{"compound": "PbPo", "space_group": "Fm3̄m", "method": "r²SCAN+rVV10", "volume [Å³ per atom]": 36.2, "expt.": "volume 35.77 Å³/atom (diffraction)"}
{"compound": "Ni5Mn7F24", "space_group": "P312", "method": "r²SCAN+U", "volume [Å³ per atom]": 12.0}
{"compound": "Na11Pt2Au7", "space_group": "Cm", "method": "r2SCAN", "volume [Å³ per atom]": 20.9}
{"compound": "IrKO₈Pt₃", "space_group": "R3̄m", "method": "r2SCAN", "volume [Å³ per atom]": 16.4}
{"compound": "NaO₆W₂", "space_group": "P4/mmm", "method": "r2SCAN", "volume [Å³ per atom]": 12.5}
{"compound": "CaO₆RuSr₂", "space_group": "P2₁/c", "method": "PBE", "volume [Å³ per atom]": 13.9}
{"compound": "FeH₄MgO₄", "space_group": "P3̄m1", "method": "r²SCAN+rVV10", "volume [Å³ per atom]": 8.0}
{"compound": "PRhSc", "space_group": "Pnma", "method": "PBE", "volume [Å³ per atom]": 15.3}
{"compound": "Ba2LuF7", "space_group": "P-1", "method": "r2SCAN", "volume [Å³ per atom]": 16.5}
{"compound": "Al₂Ca", "space_group": "P6/mmm", "method": "r2SCAN", "volume [Å³ per atom]": 22.8, "expt.": "Al2Ca (Fd-3m): volume 21.49 Å³/atom (diffraction)"}
{"compound": "AsCu₄Te₃", "space_group": "Cmm2", "method": "r2SCAN", "volume [Å³ per atom]": 22.5}
{"compound": "Si2SeS3", "space_group": "C2", "method": "r²SCANh", "volume [Å³ per atom]": 23.3}